First-principles data

With LDA, we obtain for ScAlN2 (P-4m2) a volume per atom of 12.0 Å³/atom.
With PBE, we obtain for Mg6SiGe2 (Immm) a volume per atom of 21.8 Å³/atom.
Calculations on SnSiO4 (C2221) with SevenNet-l3i5+D3(BJ) (machine-learned potential) yield a volume per atom of 15.3 Å³/atom.
With PBE, we obtain for Ga2Al3As5 (R3m) a volume per atom of 23.6 Å³/atom.
Calculations on LiZn (Cmmm) with PBE yield a volume per atom of 14.7 Å³/atom. When LiZn (Fd-3m) is measured, the volume is 15.14 Å³/atom (diffraction).
Calculations on Hf4BNO2 (P2/m) with MACE-MPA-0 (machine-learned potential) yield a volume per atom of 12.3 Å³/atom.
With PBEsol, we obtain for InGaPSb (R3m) a volume per atom of 27.1 Å³/atom.
Calculations on Zn3CdO4 (P-43m) with SevenNet-l3i5 (machine-learned potential) yield a volume per atom of 13.5 Å³/atom.